Simulation summary

| Crystal | Space group | System | expt. | Functional | Result |
|---|---|---|---|---|---|
| CO₂ | P4₂/mnm, no. 136 | - | - | TASK | average electron effective mass 2.38 m₀ |
| InAl4BAs6 | Cm | on the lattice of InAl4BP6 | - | GGA-PBEsol | median of the energy distribution of optical transitions 4.448 eV |
| Pt₃NiTe₈ | R3̄m, no. 166 | on the lattice of Pt3NiSe8 | - | rev-vdW-DF2 | electronic DOS in a window of about ±0.4 eV centered on the Fermi energy 0.475 states/eV per atom |
| RhCo₂Ni | Pmm2, no. 25 | -0.75% biaxial strain in the (001) plane | - | GGA-PBEsol | net spin moment 1.17 μ_B/atom |
| C₁₄H₁₆Cu₂N₈S₄ | P1̄, no. 2 | at 0.5 GPa | C14H16Cu2N8S4 (P-1) at ambient pressure: volume 11.05 Å³/atom (100 K, diffraction) | HSE06+D3(BJ) | mean atomic volume 10.4 Å^3/atom |
| PbSnGePAs | P1 | - | - | r²SCAN | incompressibility 47 GPa |
| Ge7Si | P-4m2 | +2% uniaxial strain along [100] | - | HSE03 | calculated E_g^dir 0.761 eV |
| 6R-TaSe₂ | - | +1% uniaxial strain along [11-20], other dimensions held | - | rVV10 | electronic DOS in a window of about ±0.2 eV centered on the Fermi energy 0.673 states/eV per atom; energy difference ΔE with respect to the unstrained lattice 0.948 meV/atom; uniaxial stress σ (positive in tension) 1.348 GPa |
| Ba₆AlSbAs | P6̄, no. 174 | - | - | r2SCAN-L | electronic DOS in a window of about ±0.2 eV centered on the Fermi energy 0.802 states/eV per atom |
| S | P3₂21, no. 154 | at 1 GPa | - | r2SCAN0 | calculated E_g^dir 4.188 eV |
| Ta₆Pt₇ | R3̄m, no. 166 | - | - | N12 | E_form -0.40 eV atom⁻¹ |
| Co₂PtCu | P4mm, no. 99 | - | - | HISS | electronic DOS in a window of about ±0.2 eV centered on the Fermi energy 0.353 states/eV per atom; spin polarization around the Fermi energy -41.89 %; maximum spin magnetic moment on a single atom 2.197 μ_B |